intermetallic NiCu2 (Fm-3m, cubic) / MACE-MPA-0 (machine-learned potential) / Voigt–Reuss–Hill shear modulus 6.54 GPa / VRH Young's modulus 19.19 GPa / elastic stiffness coefficient c11 106.8 GPa / elastic stiffness coefficient c12 93.51 GPa / elastic stiffness coefficient c44 6.49 GPa / isotropic Poisson ratio (VRH) 0.467
SrHfCO (R3m, rhombohedral) / PBEsol / V/N 14.6 Å³/atom
titanium mercury nitride (Ti2HgN2) (P4mm, tetragonal) / revPBE / density of states within about 0.2 eV of the Fermi energy 0.513 states/eV per atom
CSi3O8 (C2/m, monoclinic) / PBE (remark: doubtful) / conduction-band effective mass 0.69 m0
2H-GaAs, uniaxial strain ∥ [11-20]: +1.2% / PBE / V/N 24.1 Å³/atom; vs experiment: unstrained GaAs (F-43m): volume = 22.59 Å³/atom (diffraction)
ordered Ge0.125Si0.875C (Pm, monoclinic), with the lattice vectors of SnSi7C8 / PBEsol / conduction-band effective mass 0.32 m0
thorium silicide (ThSi) (P6_3/mmc, hexagonal), ε = +3% along [0001], all other strain components zero / PBEsol / computed bandgap energy 0.00 eV
chromium niobium oxide (CrNbO4) (Cmmm, orthorhombic) / MACE-MPA-0 (machine-learned potential) / V/N 11.3 Å³/atom